DFT results

At the PBEsol level, Fe₂CoPt₃Ni₂ (Pmm2) shows a DOS within ~0.4 eV of E_F of 0.840 states/eV per atom, a degree of spin polarisation around E_F of -46.73 % and a maximum site-projected spin moment of 3.101 μ_B.

According to r2SCAN+rVV10, a sheet of PbBr2 (two layers, parallel, Br over Pb) has a computed band-gap energy of 3.1 eV.

At the HSEsol level, La₂ScAlO₆ (P4/mmm) ((2,2) superlattice) shows a computed band-gap energy of 4.2 eV.

At the PBE0 level, In₂Al₂SbAs₂P (Pmm2) ((1,1) superlattice) shows a computed band-gap energy of 1.8 eV.

According to LDA, a 2D sheet of Bi₂Te₃ has an E_form of -0.2 eV atom⁻¹.

According to LAK, tetragonal rutile VO₂ has a magnetization M of 0.3 μ_B/atom.

At the PBE level, CuAu-ordered GaInP₂ (P-4m2) shows a CBM effective mass of 0.07 m0. Experiment gives GaInP2 (alloy, F-43m) an electron mass of 0.092 m_e (film, optically detected cyclotron resonance).

At the PET-OMAD-S (machine-learned potential) level, NbReP₂ (Pmm2) shows a G_VRH of 94.85 GPa, a VRH Young's modulus of 247.7 GPa and a highest phonon frequency at q = 0 for the cell used in the calculation of 412.8 cm^-1.

According to PBE, ScGaInN3 (Pc) (2 + 2 superlattice) (remark: doubtful: the cell isn't fully relaxed) has a CBM effective mass of 0.21 m0.

At the PBE level, Li₂AgAuPd₂O₄ (Pmm2) ((1,1) superlattice) shows a direction-averaged hole mass m_h (harmonic mean) of 0.431 m0.

According to PBE+D3(BJ), a 2D sheet of WSSe (2L, θ = 180°, S atop Se) (remark: doubtful) has an electron affinity (EA) of 3.3 eV.

At the r2SCAN+D3(BJ) level, a 2D sheet of Ga₂TeSe (bilayer, 0° twist, Te atop Se) (remark: doubtful) shows a valence band maximum below the vacuum level of 5.7 eV.

According to PBE, Zr₂SnSiO₈ (I-4m2) has an E_form of -2.7 eV atom⁻¹.

At the LDA level, a 2D sheet of ZrSSe (remark: doubtful) shows an electron affinity (EA) of 5.4 eV.

According to r2SCAN, Rh₂SiGe (P2₁/c) ((2,2) superlattice) has a theoretical density of 8.811 g/cm^3, an average nearest-neighbour interatomic distance of 2.413 angstrom, a lattice parameter a of 6.581 angstrom, a unit-cell edge length b of 6.314 angstrom, a lattice parameter c of 5.562 angstrom and an angle β between the conventional lattice vectors a and c of 90.09 degrees.

At the PET-MAD-S 1.6 (machine-learned potential) level, LuSbPNF₂ (Pm) ((2,2) superlattice) shows an E_form of -1.8 eV atom⁻¹.

At the PBEsol level, WAlN2 (P3m1) shows an E_form of -0.7 eV atom⁻¹.

At the rev-vdW-DF2 level, a 2D sheet of PbSe (parallel-stacked bilayer with Pb in the hollow position) (remark: doubtful) shows an electron affinity (EA) of 6.0 eV.

At the PBE level, CdZnS₂ (P3m1) shows a CBM effective mass of 0.15 m0.

At the PBEsol level, WGeSi (I4mm) shows a DOS within ~0.4 eV of E_F of 0.186 states/eV per atom.

According to MACE-MPA-0 (machine-learned potential), a 2D sheet of CdSiSeTe₂ (remark: doubtful: it includes the strain energy of another functional's geometry) has an E_form of -0.1 eV atom⁻¹.

At the PET-OMat-S (machine-learned potential) level, Y₂MnNiO₆ (P-3m1) ((2,2) superlattice) shows a volume of 13 Å3/atom.

According to LDA, Ti₂SeS (Pmc2₁) ((1,1) superlattice) has a volume of 15 Å3/atom.

At the PBEsol+D3 level, a 2D sheet of SnS₂ (bilayer, parallel stacking, S over S) shows a valence band maximum below the vacuum level of 6.8 eV.

According to PET-OMat-S (machine-learned potential), ZrNbHfCN₂ (Pmmn) ((2,2) superlattice) has a G_VRH of 147.6 GPa and a VRH Young's modulus of 369.8 GPa.

According to PBE+D2, a sheet of MoSe2 has a valence band maximum below the vacuum level of 5.3 eV.

At the PBE level, CuAgPdSn (P2₁) ((2,2) superlattice) shows a DOS within ~0.4 eV of E_F of 0.348 states/eV per atom.

At the PBE level, In₂AlGaN₂As₂ (Pmm2) ((1,1) superlattice) shows a theoretical density of 5.480 g/cm^3, an average nearest-neighbour interatomic distance of 2.183 angstrom, a lattice parameter a of 3.509 angstrom, a unit-cell edge length b of 3.941 angstrom, a lattice parameter c of 11.05 angstrom and an average nearest-neighbor distance around Ga (CN = 2) of 2.038 angstrom.

At the GFN1-xTB (tight binding) level, Ga₄SbPAs₂ (Pm) ((1,1) superlattice) shows a bulk modulus of 59 GPa.

According to PBEsol+D3, Zn₆SSe₅ (Cm) (remark: doubtful: it includes the strain energy of another functional's geometry) has an E_form of -0.7 eV atom⁻¹.

According to AM05, AlGaAsSb (Pm) ((2,2) superlattice) (remark: doubtful: it includes the strain energy of another functional's geometry) has an E_form of -0.2 eV atom⁻¹.

According to PBE+D3(BJ), a sheet of TaSe2 (two layers, parallel, Se over a hollow) has a lattice parameter a of 3.431 angstrom, an average nearest-neighbour interatomic distance of 2.598 angstrom, a thickness excluding van der Waals radii of 9.665 angstrom and a center-to-center interlayer distance of 6.296 angstrom.